DFT results

1. AsNb₇NiO₃₂V₇ (space group P1, No. 1): r²SCAN+U volume 11 Å³/atom
2. HfAl4C4 (space group P-3m1): the study of doping limits (r²SCAN, against HSE06's band edges) p-type doping limit above the valence-band top 0.11 eV, n-type doping limit below the conduction-band bottom -1.18 eV
3. (2 2 1)-oriented Al₃Pt₅ surface (space group Cmmm, No. 65): r2SCAN meta-GGA surface energy 1.5 J/m2
4. (0 1 0)-oriented O₃SbSr surface (space group P2₁/c, No. 14): r2SCAN meta-GGA surface energy 0.5 J/m2
5. SmRuGe (space group P4/nmm): r2SCAN meta-GGA shear modulus 49 GPa, Young's modulus 127 GPa
6. BBa₃KO₃Sb₂ (space group P6̄m2, No. 187): HSE06 hybrid DFT net moment 0.0 μB/atom
7. (1 1 0)-oriented Co₄FeMn₃ surface (space group P4/mmm, No. 123): r2SCAN meta-GGA work function 4.5 eV
8. (1 3 1)-oriented indium(I) iodide surface (space group Cmcm, No. 63): r²SCAN+rVV10 surface energy 0.2 J/m2
9. O₁₂SbW₂Y₃ (space group P2, No. 3): DD-r²SCANH with spin-orbit coupling excess of the least direct gap over the band gap by DD-r2SCANH 0.09 eV
10. CdGe₂P₄Zn (space group I4̄, No. 82): DD-RSH-CAM with spin-orbit coupling calculated band gap 1.9 eV
11. AgAlTe₃Zn (space group C222₁, No. 20): r²SCAN+rVV10 energy of formation -0.4 eV/atom
12. MgSc4Al6O16 (space group Cm), neutral O vacancy, O-rich: r2SCAN meta-GGA defect formation energy 6.7 eV
13. In2Se3 (space group Cm): r²SCAN+rVV10 exfoliation energy 24.5 meV/Å², exfoliation energy without the dispersion term 9.6 meV/Å²
14. Cl₄Cs₂Ge (space group Pnma, No. 62): HSE06 hybrid DFT calculated least direct gap 4.72 eV, calculated band gap with spin-orbit coupling 4.68 eV
15. ZnCoS2 (space group I-42d): r2SCAN meta-GGA energy of formation -0.7 eV/atom
16. (112̄1)-oriented AlNiSc surface (space group P6̄2m, No. 189), no spin: r2SCAN meta-GGA surface energy 1.6 J/m2
17. CaMg₂N₆Zr₃ (space group Fddd, No. 70): r2SCAN meta-GGA volume 12 Å³/atom
18. Ge₂Hf₂Ti (space group P4/mbm, No. 127): r2SCAN meta-GGA bulk modulus 141 GPa
19. Nb₄O₂₃Sr₁₃ (space group C2, No. 5): r2SCAN meta-GGA energy of formation -3.1 eV/atom
20. orthorhombic antiperovskite Ca₃OSi (space group Pnma, No. 62), Ca-site Ag (AgCa): a hydrogen-like model (on r²SCAN's band mass) (remark: a hydrogen-like estimate) defect's deepest level, from the nearer band edge 0.00 eV, Ag's acceptor level above the valence-band top 0.00 eV
21. Mg₄₅ScY₁₂ (space group R3m, No. 160), H interstitial defect (Hᵢ): r2SCAN meta-GGA binding energy of one added H atom 0.85 eV, volume that one added H atom takes up 0.2 Å³, change of the cell's net moment with one H atom added -0.06 μB
22. Cs₂CuSbSe₄ (space group I4̄, No. 82): HSE06 hybrid DFT calculated least direct gap 1.51 eV, calculated band gap with spin-orbit coupling 1.49 eV, density 4.62 g/cm³, energy above competing phases 20 meV/atom
23. Ni8O7 (space group P-3m1): RPBE (remark: on (0001)) potential of zero charge in RPBE 0.42 V, double layer's capacitance in RPBE 21.2 μF/cm²
24. Ba₃Cl₂Ga₅KSe₁₀ (space group P1, No. 1): an estimate of Ce³⁺'s light (r²SCAN+U ΔSCF and a learned potential's force constants, scaled to measurement) estimated energy of Ce³⁺'s 5d-4f emission 2.85 eV
25. Hf3(BO3)4 (space group I-43d): r2SCAN meta-GGA energy of formation -2.9 eV/atom
26. Au₄Si₂Sm (space group Cmmm, No. 65): r2SCAN meta-GGA (remark: 4f moments left out) net moment 0.0 μB/atom
27. CrMn5RhIr5Pd (space group P4/mmm), (001) surface: r2SCAN meta-GGA adsorption energy of O by r2SCAN -1.23 eV, adsorption energy of N by r2SCAN -1.35 eV, adsorption energy of N less that of O by r2SCAN -0.13 eV
28. AuCa (space group Pnma, No. 62): r2SCAN meta-GGA mean energy of a set of vacancies 1.19 eV
29. As₁₈S₁₈ScTa₂₇ (space group Cm, No. 8): r2SCAN meta-GGA volume 18 Å³/atom
30. Ge₂SiSn (space group I4̄2d, No. 122), neutral Si vacancy (VSi), Si-rich: r2SCAN meta-GGA defect formation energy 2.7 eV
31. AlAs₂CsLi₂ (space group Ibam, No. 72): r²SCAN+rVV10 bulk modulus 29 GPa
32. Ta5Ir31Pd4 (space group P-6m2): r2SCAN meta-GGA bulk modulus 337 GPa